rutile VO2 in P42/mnm, (001) surface, 5.7 Å film by r²SCAN => electron work function 5.21 eV [observed: VO2 (P21/c): work function = 4.81 eV]
ZnHg3Te4 in P-43m by MACE-MPA-0 (machine-learned potential) => V/N 35.2 Å^3/atom
NbWSe3Te in #156 by rVV10 => cell length a 3.477 Å, c lattice constant 13.41 Å
Zn2NCl in #160, two-dimensional structure, 2L by PBE+D3(BJ) => calculated electronic band gap 0.00 eV [observed: bulk Zn2NCl (Pna21): band gap = 3.21 eV]